{"compound": "orthorhombic Bi₃IrO₇", "space_group": "Cmcm, no. 63", "system": "P_Bi (4-fold site), sublattice concentration 1/12", "method": "DFT (PBEsol)", "remark": "doubtful: the cell's symmetry or starting geometry may have kept it from a lower structure", "substitution energy [eV]": -0.03}
{"compound": "trigonal Nb₂TaN₃", "space_group": "P-3m1, no. 164", "system": "Zr_Nb (site 1 of 2), sublattice concentration 1/16", "method": "r2SCAN meta-GGA", "density of states within about 0.4 eV of the Fermi level [states/eV per atom]": 0.207}
{"compound": "Zn2Ga3Al3", "space_group": "C2/m", "method": "r2SCAN meta-GGA", "density of states within about 0.4 eV of the Fermi level [states/eV per atom]": 0.319}
{"compound": "CaSn2Bi2", "space_group": "Cmcm", "system": "(001) surface, 4.6 Å film", "method": "SG4", "work function [eV]": 3.96}
{"compound": "monoclinic Zn₅S₂SeTe₂", "space_group": "Cm, no. 8", "method": "r2SCAN meta-GGA", "remark": "doubtful", "hole mass (harmonic mean over directions) [m_e]": 0.304}
{"compound": "(101) tetragonal Fe₂ThGe₂ surface", "space_group": "I4/mmm, no. 139", "system": "7.5 Å thin film", "method": "rVV10", "remark": "doubtful: the cells may differ in a second way, such as a distortion that only some of them made, so their differences needn't come from the stated change", "density of states within about 0.2 eV of the Fermi level [states/eV per atom]": 0.910}
{"compound": "cubic Cu₃Mo₄YO₁₂", "space_group": "Im-3, no. 204", "method": "DFT (PBEsol)", "energy of formation [eV per atom]": -1.73}
{"compound": "SrCu3O4", "space_group": "Cmmm", "system": "neutral Sr-on-Cu antisite (site 2 of 2), 32-atom cell", "method": "HSE06 hybrid DFT", "remark": "doubtful", "calculated widest gap near the Fermi level [eV]": 2.534, "calculated gap between filled and empty levels [eV]": 2.534, "net spin moment of the cell [μB]": 1, "largest spin moment on one atom [μB]": 0.688}
{"compound": "NbWS2Te2", "system": "Se substituting for S (next to 2 Nb and 1 W) in a sheet, 1 in 12", "method": "r2SCAN meta-GGA", "remark": "doubtful: the cells may differ in a second way, such as a distortion that only some of them made, so their differences needn't come from the stated change", "density of states within about 0.4 eV of the Fermi level [states/eV per atom]": 0.483}
{"compound": "monoclinic ferrous niobate (FeNb₂O₆)", "space_group": "C2/m, no. 12", "method": "r2SCAN+rVV10", "volume [Å³ per atom]": 12.2, "expt.": "FeNb2O6 (Pbcn): volume 11.47 Å³/atom (diffraction)"}
{"compound": "tetragonal ZnRuSc₄", "space_group": "P4/mmm, no. 123", "system": "neutral Ru_Sc (4-fold site), simulation box of 24 atoms", "method": "r2SCAN meta-GGA", "mean outward shift of the defect site's first shell of neighbours [Å]": -0.409, "largest shift of a host atom [Å]": 0.410}
{"compound": "monoclinic Zn₄Ni₂Sc₅Y", "space_group": "C2/m, no. 12", "method": "r2SCAN meta-GGA", "density [g/cm³]": 5.308, "mean distance to the nearest neighbour [Å]": 2.788, "lattice constant a [Å]": 9.377, "lattice constant b [Å]": 6.568, "lattice constant c [Å]": 7.419, "β of the conventional cell [°]": 108.5}
{"compound": "(100) tetragonal Ir₂TiCaGe surface", "space_group": "I-4m2, no. 119", "system": "8.1 Å thin film", "method": "DFT-LDA", "calculated band gap [eV]": 0.00}
{"compound": "CrIr5", "space_group": "Amm2", "system": "(110) surface, 5.7 Å film", "method": "DFT (PBEsol)", "remark": "doubtful", "work function [eV]": 5.10}
{"compound": "triclinic Pt₇Cr", "space_group": "P-1, no. 2", "method": "HSE06 hybrid DFT", "net moment [μB per atom]": 0.18}
{"compound": "triclinic copper(II) tantalate (CuTa₂O₆)", "space_group": "P-1, no. 2", "method": "DFT (PBEsol)", "mean distance to the nearest neighbour [Å]": 1.881, "lattice constant a [Å]": 3.865, "lattice constant b [Å]": 5.166, "lattice constant c [Å]": 6.422, "mean distance from Ta to its 5 nearest neighbours [Å]": 1.969}